How well do first-principles methods describe Ca3GeO4Cl2 (Pnma)?

Volume: measured: 17.28 Å³/atom (295 K, diffraction) | calculated: DFT (r2SCAN) 17.2 Å³/atom